Simulation summary

Task: estimate the HSE result for Sr3Mg2Ag2As4 (#164).
Answer: computed band gap 0.81 eV

Task: estimate the HSE result for potassium hypomanganate (K3MnO4) (#121).
Answer: cell volume per atom 18.7 Å³ per atom

Task: estimate the PBE0 result for PoBiBr (#156) (under uniaxial strain of +3% in the [11-20] direction).
Answer: computed band gap 1.63 eV

Q: What does GGA-PBEsol give for SrAuGe3 (I4mm) (remark: without LO-TO splitting)?
A: The highest-frequency Γ mode without LO–TO splitting is 220 1/cm.

Task: estimate the HSEsol result for ZrPdAuIn (F-43m).
Answer: N(E) within ~0.2 eV of E_F 0.311 states/eV per atom and average v_F 7.933 10⁵ m/s

Q: What does HSE give for Cs2KVBr6 (#225) (ferromagnetic (001) sheets with alternating magnetization)?
A: The largest local magnetic moment (spin contribution) is 1.928 μ_B.

Task: estimate the HSE result for lanthanum fluoride (LaF3) (#194).
Answer: computed lowest direct bandgap 9.481 eV and hole effective mass m_h* harmonically averaged over directions 1.225 m0
As measured, LaF3 (P-3c1) has an optical gap of 10.1 eV (295 K, synchrotron VUV absorption edge).

Task: estimate the SevenNet-0 (machine-learned potential) result for Ti5RuFe4 (#123).
Answer: formation energy -0.52 eV atom⁻¹

Task: estimate the r²SCAN result for Al3InN4 (#221).
Answer: computed lowest direct bandgap 4.070 eV

Q: What does HISS give for CaLaPd2Pb2 (P-3m1)?
A: The computed band gap is 0.00 eV.

Q: What does r²SCAN give for Pt7Al (Fm-3m) (on the lattice of Hg7Al)?
A: The N(E) within ~0.2 eV of E_F is 2.061 states/eV per atom.

Q: What does GGA-PBEsol give for ScSiGe (#63)?
A: The formation energy is -0.52 eV atom⁻¹.

Task: estimate the GGA-PBEsol result for CoAu3Ni3 (#44).
Answer: cell volume per atom 13.3 Å³ per atom

Q: What does WC give for ZnSb2 (#164)?
A: The cell volume per atom is 24.1 Å³ per atom.

Q: What does GGA-PBEsol give for GaAlNSb (P3m1)?
A: The cell volume per atom is 17.9 Å³ per atom.

Q: What does PET-MAD-S 1.6 (machine-learned potential) give for Hf2ZrN (#65)?
A: The softest optical mode frequency at q = 0 (negative if unstable) is 111.1 1/cm.